Al3As2Sb in P3m1, No. 156
functional: PET-OMAD-S (machine-learned potential)
remark: without LO-TO splitting
highest optical phonon frequency at Γ: 354 1/cm

LiAgH2 in R-3m, No. 166
functional: GGA-PBEsol
remark: without LO-TO splitting
highest optical phonon frequency at Γ: 947 1/cm

Sn2CGe in Cm, No. 8
functional: PET-MAD-S 1.6 (machine-learned potential)
remark: without LO-TO splitting
highest optical phonon frequency at Γ: 542 1/cm

TaSi6C7 in R3m, No. 160
functional: PET-OMat-S (machine-learned potential)
remark: without LO-TO splitting
highest optical phonon frequency at Γ: 876 1/cm

zinc oxide (ZnO) in F-43m, No. 216
functional: LDA
remark: without LO-TO splitting
highest optical phonon frequency at Γ: 403 1/cm
measured: ZnO (P63mc): highest zone-centre phonon = 551.7 cm⁻¹ (single crystal, 10 K, inelastic neutron scattering)

V3PdCd8 in P4/mmm, No. 123
functional: MACE-MPA-0 (machine-learned potential)
remark: not the ground state; without LO-TO splitting
highest optical phonon frequency at Γ: 171 1/cm

α-PbO2-type tin dioxide
functional: LDA
remark: without LO-TO splitting
highest optical phonon frequency at Γ: 735 1/cm
measured: SnO2 (rutile, P42/mnm): highest zone-centre phonon = 776 cm⁻¹ (single crystal, B2g, Raman)

SrZn2P2 in P-3m1, No. 164, +4.5% shear strain between [11-20] and [0001]
functional: PET-MAD-S 1.6 (machine-learned potential)
remark: without LO-TO splitting
highest optical phonon frequency at Γ: 299 1/cm
measured: SrZn2P2 (P-3m1): highest zone-centre phonon = 313 cm⁻¹ (film, Raman)